{"compound": "ordered MgSe₀.₁₂₅Te₀.₈₇₅", "space_group": "#25", "system": "+4.5% strain along the [010] axis, no transverse cell relaxation", "method": "DFT (PBEsol)", "calculated direct band gap [eV]": 1.872}
{"compound": "BaSb", "space_group": "#187", "method": "r²SCAN+D3(BJ)", "calculated direct band gap [eV]": 1.071}
{"compound": "Al₃B₂P₅", "space_group": "#119", "system": "fixed Al₃B₂As₅ cell", "method": "SCAN", "calculated direct band gap [eV]": 1.187}
{"compound": "MnCsSb", "space_group": "#129", "method": "HSE06 hybrid DFT", "calculated direct band gap [eV]": 1.451, "hole effective mass (harmonic mean over directions) [m₀]": 0.640, "maximum local spin moment [μ_B]": 4.317, "experiment": "ordered moment 4.31 μB (for Mn, at 10 K, by neutron diffraction)"}
{"compound": "Ti₂ScNaO₆", "space_group": "#146", "system": "fixed NaScPb₂O₆ cell", "method": "HSE06 hybrid DFT", "calculated direct band gap [eV]": 5.107}
{"compound": "Na3Cu3P2Se2S6", "space_group": "P1", "method": "DFT (PBEsol)", "calculated direct band gap [eV]": 1.667}
{"compound": "NbLaBa₂O₆", "space_group": "#12", "method": "DFT (PBEsol)", "calculated direct band gap [eV]": 3.251}
{"compound": "KCsGe₂Sb₂", "space_group": "#156", "system": "fixed CsKGe₂As₂ cell", "method": "SCAN0", "calculated direct band gap [eV]": 2.182, "median optical transition energy [eV]": 4.719}
{"compound": "ScHBrI", "space_group": "P3m1", "method": "vdW-DF-C09", "calculated direct band gap [eV]": 2.219}
{"compound": "Mg2Cd5STe6", "space_group": "Cm", "system": "+2% uniaxial strain along [010]", "method": "DFT (PBEsol)", "calculated direct band gap [eV]": 0.955}
{"compound": "BiInCs₂Br₆", "space_group": "#225", "system": "(001) plane strained biaxially by -2%", "method": "B3LYP", "calculated direct band gap [eV]": 1.473}
{"compound": "C₈H₂₀AuF₆N₄P", "space_group": "#12", "system": "external pressure of 3 GPa", "method": "HSE06+D3", "remark": "doubtful: the k-points may have missed a band edge, or a crossing of bands", "calculated direct band gap [eV]": 4.826}
{"compound": "ordered Sn₀.₂₅Si₀.₂₅Ge₀.₅", "space_group": "#38", "method": "M06-SX", "calculated direct band gap [eV]": 0.564}
{"compound": "Ga₂B₄As₃Sb₃", "space_group": "#156", "method": "r2SCAN meta-GGA", "calculated direct band gap [eV]": 0.367}
{"compound": "In₂MgSe₂Te₂", "space_group": "#5", "system": "biaxially strained by -3.6% in the (001) plane, cell otherwise fixed", "method": "DFT (PBEsol)", "calculated direct band gap [eV]": 0.841}
{"compound": "In₂MgSiN₄", "space_group": "#121", "method": "HSE06 hybrid DFT", "calculated direct band gap [eV]": 2.676, "hole effective mass (harmonic mean over directions) [m₀]": 1.044}
{"compound": "Pt₃Rb₂S₄", "space_group": "#69", "system": "(001) plane strained biaxially by -3%", "method": "HSE06@PBE", "calculated direct band gap [eV]": 2.454}
{"compound": "Zn₃S₂Se", "space_group": "#186", "system": "external pressure of 8 GPa", "method": "HSE06 hybrid DFT", "calculated direct band gap [eV]": 3.228}
{"compound": "PbSnLi₈O₈", "space_group": "#38", "method": "RS-DDH", "calculated direct band gap [eV]": 4.535}
{"compound": "CH₆BF₄N₃", "space_group": "#160", "system": "external pressure of 1 GPa", "method": "HSE06+D3", "calculated direct band gap [eV]": 7.461, "experiment": "CH6BF4N3 (R3m) at ambient pressure: optical gap 6.42 eV (UV transmission cut-off edge)"}
{"compound": "Li₂MgGeSe₄", "space_group": "#121", "method": "rSCAN", "calculated direct band gap [eV]": 2.138}
{"compound": "HfTi₂S₄Se₂", "space_group": "#8", "system": "external pressure of 2 GPa", "method": "HSE12", "calculated direct band gap [eV]": 1.095}
{"compound": "ordered GaP₀.₆As₀.₄", "space_group": "#5", "method": "GLLB-SC", "calculated direct band gap [eV]": 2.129, "experiment": "GaP0.6As0.4 (alloy, F-43m): smallest direct gap 2.16 eV (polycrystal, 1e+17 carriers per cm³, 300 K, electroreflectance)"}
{"compound": "In3GaPSb3", "space_group": "Pm", "method": "HSE12s", "calculated direct band gap [eV]": 0.309}